Benchmark for D022 NbAl3 (I4/mmm)

### Lattice constant a
| source | value | notes |
|---|---|---|
| PBE | 3.85 Å | calculated |
| BLYP | 3.887 Å | calculated |
| r2SCAN+rVV10 | 3.829 Å | calculated |
| revPBE+D3 | 3.784 Å | calculated |
| LDA | 3.794 Å | calculated |
| r2SCAN | 3.834 Å | calculated |
| HSE06 | 3.825 Å | calculated |
| optB86b-vdW | 3.84 Å | calculated |
| PBEsol | 3.823 Å | calculated |
| PBE0 | 3.825 Å | calculated |
| BEEF-vdW | 3.85 Å | calculated |
| SCAN | 3.826 Å | calculated |
| rev-vdW-DF2 | 3.84 Å | calculated |
| r2SCANh | 3.826 Å | calculated |
| experiment | 3.844 Å | D022 |

### Lattice constant c
| source | value | notes |
|---|---|---|
| revTPSS | 8.574 Å | calculated |
| vdW-DF-cx | 8.591 Å | calculated |
| PBE | 8.631 Å | calculated |
| r2SCAN | 8.577 Å | calculated |
| HSE06+D3 | 8.444 Å | calculated |
| revPBE+D3 | 8.456 Å | calculated |
| LDA | 8.51 Å | calculated |
| r2SCAN0 | 8.55 Å | calculated |
| HSE06 | 8.584 Å | calculated |
| B3LYP | 8.673 Å | calculated |
| PBE0 | 8.583 Å | calculated |
| rev-vdW-DF2 | 8.613 Å | calculated |
| vdW-DF2 | 8.753 Å | calculated |
| PBEsol | 8.568 Å | calculated |
| experiment | 8.609 Å | D0_22 |
| experiment | 8.601 Å | diffraction |